First-principles data

strontium samarium cobalt oxide SrSmCoO₄ in I4mm | r²SCAN+U (remark: without LO-TO splitting) | top zone-centre optical mode 635 cm-1
MnCo8 in I4/mmm | r²SCAN, with independent particles | k_film(365 nm) 3.29 | film n at 365 nm 2.16
yttrium platinum germanide YPtGe in Pnma | r²SCAN | E_f -1.23 eV/atom
lanthanum gallium bismuth antimonide LaGaBiSb in C222₁ | r²SCAN+rVV10 | E_f -0.77 eV/atom
copper magnesium indium telluride CuMgInTe₃ in Cm | r²SCAN | maximum over directions of the r2SCAN lattice thermal conductivity (LTC) at 300 K 7.35 W/(m·K)
intermetallic HfZrIr₂ in Pm, NM calculation | r²SCAN | average volume per atom 17.9 A^3/atom
27R-carborundum, (0001) surface | r²SCAN (remark: may be polar) | surface energy γ 4.29 J m-2; vs experiment: SiC (hexagonal, P63mc): mean surface energy 3 J/m²
CdIn₄Sb₄Se in R3m | Boltzmann equation in r²SCAN+rVV10 | wave-like tunneling fraction of the lattice thermal conductivity at 300 K from the Boltzmann transport equation with r2SCAN 2.00 % | mean relative phonon linewidth at 300 K (BTE, r2SCAN) 1.70 %
yttrium germanide YGe₂ in Cmmm, (061) surface | GGA-PBEsol | work function φ 4.26 eV
CaCoO₁₂P₃Zr in R3c | r²SCAN+U | net magnetization 0.00 Bohr magnetons per atom
stannite Ag₂GeS₄Zn | r²SCAN+rVV10 | mass density 4.74 g cm⁻³ | E_hull (compound itself excluded from the hull) 30 meV/atom | cohesive energy per atom 3.49 eV/atom; vs experiment: Ag2GeS4Zn (tetragonal): density 4.6799 g/cm³ (calculated from X-ray lattice parameters)
ZrSiO4 in I41/amd | G0W0 with spin-orbit coupling | computed energy band gap 7.30 eV; vs experiment: band gap 7.1 eV (estimate from synchrotron-excited luminescence spectra)